TiRh$_2$Al [I4/mmm] / PBEsol / D(E) averaged from about 0.2 eV below to about 0.2 eV above E$_F$ 0.350 states/eV per atom / mean Fermi velocity ⟨v$_F$⟩ 5.148 10⁵ m/s / polycrystalline shear modulus in the Voigt-Reuss-Hill approximation 98.09 GPa / E$_{VRH}$ 255.6 GPa / single-crystal elastic constant C11 315.8 GPa / single-crystal elastic constant C12 160.1 GPa
monoclinic AlNbO4 [C2/m], -1% biaxial strain in the (001) plane / revPBE0 / calculated band gap 5.94 eV
Al2BP3 [P3m1] / DD-RSH-CAM / calculated minimum direct band gap 2.023 eV
ordered In$_{0.5}$GaAl$_{0.5}$NAs [Pm] / BEEF-vdW / D(E) averaged from about 0.2 eV below to about 0.2 eV above E$_F$ 0.144 states/eV per atom
Pb$_2$CdI$_6$ [P$\bar{3}$1m] / SCAN+rVV10 (remark: doubtful) / electron effective mass 0.60 m0
NbWMo$_4$ [P$\bar{1}$] / vdW-DF2 / V/N 17.2 Å³ per atom
Rb2LiAgThO4 [Cm] / r2SCAN / electron effective mass 0.73 m0
K$_2$TaRuO$_6$ [Fm$\bar{3}$m] / TM (remark: not the ground state; doubtful: the cells may be in different spin or electronic states, so their differences needn't come from the stated change) / D(E) averaged from about 0.2 eV below to about 0.2 eV above E$_F$ 0.327 states/eV per atom
K$_4$CdAs$_2$ [R$\bar{3}$m] / M06-2X / calculated minimum direct band gap 2.867 eV
VSi2 [Fddd], -1% biaxial strain in the (100) plane / HSE06 / calculated band gap 0.00 eV; vs expt.: unstrained VSi2 (P6222): band gap = 0 eV (a metal, no gap)
L12 TiPt$_3$ [Pm$\bar{3}$m] / LAK / V/N 15.6 Å³ per atom; vs expt.: volume = 14.80 Å³/atom (diffraction)
ordered Si$_{0.75}$Ge$_{0.25}$O$_2$ [P1] / HSE06 / density 2.389 g cm⁻³ / mean NN distance 1.621 Å / cell length a 5.058 Å / cell parameter along the b axis 6.734 Å / lattice parameter c 6.747 Å / avg. distance from Si to its 4 NNs 1.613 Å